Calculated properties

As measured, unstrained Na2MgSn (P63/mmc) has a volume of 27.85 Å³/atom (293 K, diffraction). MACE-MPA-0+D3(BJ) (machine-learned potential) gives Na2MgSn in P63/mmc (+1% uniaxial strain along [0001]) a volume of 26 Å3/atom.
GFN1-xTB (tight binding) predicts that SnPt3SSe7 in P3m1 (+2.4% biaxial strain in the (0001) plane) has a volume of 19 Å3/atom.
PBE+U gives Sr2NiNbO6 in Fm-3m a volume of 13 Å3/atom.
PBE+D3(BJ) gives ordered InTe0.5Se0.25S0.25 in P3m1 a volume of 31 Å3/atom.